Compound & Space group & Case & observed & Theory & Remark & low-frequency dielectric constant \\
\hline
TiO$_{2}$-II & - & - & TiO2 (phase not stated): static permittivity = 100 (typical value) & GGA-PBEsol & - & 65.9 \\
MgZnS2 & R3m & - & - & GGA-PBEsol & - & 8.0 \\
ordered Sc$_{0.5}$In$_{0.5}$N & P3m1 & under biaxial strain of +3.6% in the (0001) plane, other dimensions fixed & - & GGA-PBE & doubtful & 15.3 \\
HfSiO4 & F-43m & -1.5% biaxial strain in the (001) plane & unstrained HfSiO4 (amorphous): static permittivity = 15 & GGA-PBE & - & 3.9 \\
Be$_{2}$CsBO$_{3}$F$_{2}$ & R32 & - & - & r²SCAN & - & 4.9 \\
TiMgO$_{3}$ & R$\bar{3}$ & at the lattice parameters of CdTiO$_{3}$ & unstrained TiMgO3 (R-3): static permittivity = 17 & r²SCAN & - & 27.7 \\
anti-K2NiF4-type Ca$_{4}$Sb$_{2}$O & - & - & - & GGA-PBE & doubtful & 35.8 \\
defect chalcopyrite Al$_{2}$CdTe$_{4}$ & I$\bar{4}$ & - & - & GGA-PBE & - & 10.7 \\
rutile ZnF$_{2}$ & - & [001], [100] shear strain component = +2.25% & - & r²SCAN & - & 7.5 \\
Al$_{2}$GaYN$_{4}$ & Pm & - & - & r²SCAN & - & 10.5 \\
SnSSe & P2/m & +3% [001] uniaxial strain, lateral dimensions fixed & - & PBE+D3(BJ) & doubtful & 19.0 \\
tetragonal BaO$_{2}$ & - & under biaxial strain of +1.6% in the (100) plane, other dimensions fixed & unstrained BaO2 (I4/mmm): static permittivity = 10.7 (298 K, at 2 MHz) & GGA-PBEsol & - & 18.5 \\
LiH2N & I-4 & - & - & PBE+D3(BJ) & - & 6.2 \\
PbLi$_{8}$O$_{6}$ & R$\bar{3}$ & [1$\bar{1}$00], [0001] shear strain component = +2.25% & - & GGA-PBEsol & - & 12.4 \\
wurtzite ZnS & P63mc & - & ZnS (cubic, F-43m): static permittivity = 8.2 (single crystal, free (constant stress)) & GGA-PBEsol & - & 8.8 \\
ordered Mg$_{0.5}$Zn$_{0.5}$O & R3m & -1% isotropic strain within the (10$\bar{1}$0) plane & - & GGA-PBE & - & 7.7 \\
MgGeNP & P3m1 & +2% [11$\bar{2}$0] uniaxial strain, lateral dimensions fixed & - & GGA-PBEsol & - & 11.4 \\
calcite-type InBO$_{3}$ & R$\bar{3}$c & - & - & GGA-PBE & - & 10.2 \\
antifluorite K$_{2}$S & - & - & - & GGA-PBE & - & 6.4 \\
B3 AgCl & - & - & AgCl (rock salt (B1), Fm-3m): static permittivity = 12.3 (at 1 MHz) & GGA-PBE & doubtful & 7.5 \\
wurtzite ZnTe & P63mc & - & ZnTe (zincblende): static permittivity = 10.1 (clamped) & GGA-PBEsol & doubtful & 11.0 \\
3C-SiC & F$\bar{4}$3m & - & static permittivity = 10 (3C) & GGA-PBE & - & 10.3 \\
beta-Ge$_{3}$N$_{4}$ & P6$_{3}$/m & +3% isotropic strain within the (0001) plane & Ge3N4 (phase not stated): static permittivity = 6.5 (film) & r2SCAN+D3(BJ) & - & 9.5 \\
ordered In$_{0.2}$Ga$_{0.6}$Al$_{0.2}$P & R3m & +2.25% isotropic strain within the (0001) plane & - & GGA-PBEsol & doubtful & 13.1 \\
rutile GeO$_{2}$ & - & +1.5% [001] uniaxial strain, lateral dimensions fixed & unstrained GeO2 (P42/mnm): static permittivity = 14.5 (single crystal, in the basal plane, infrared reflectance) & GGA-PBEsol & doubtful & 14.4 \\
w-BN & P63mc & +1.6% biaxial strain in the (10-10) plane & unstrained BN (phase not stated): static permittivity = 7.1 & GGA-PBEsol & - & 7.0 \\
ordered Ge$_{0.5}$Sn$_{0.5}$O$_{2}$ & Cmmm & - & - & GGA-PBEsol & doubtful & 13.6 \\
2H-WSSe & - & [1$\bar{1}$00], [11$\bar{2}$0] shear strain component = +1.5% & - & PBE+D3(BJ) & - & 12.6 \\
Al$_{2}$InP$_{3}$ & I$\bar{4}$m2 & at the lattice parameters of InAl$_{2}$As$_{3}$ & - & LDA & - & 12.7 \\
KI & Pm-3m & - & KI (Fm-3m): static permittivity = 5.1 & GGA-PBE & - & 11.1 \\
ordered Si$_{0.5}$Ge$_{0.5}$O$_{2}$ & Cmmm & - & - & GGA-PBEsol & - & 12.2 \\
ordered W$_{0.5}$Mo$_{0.5}$S$_{1.5}$Se$_{0.5}$ & P3m1 & under 2 GPa pressure & - & PBE+D3(BJ) & - & 13.4 \\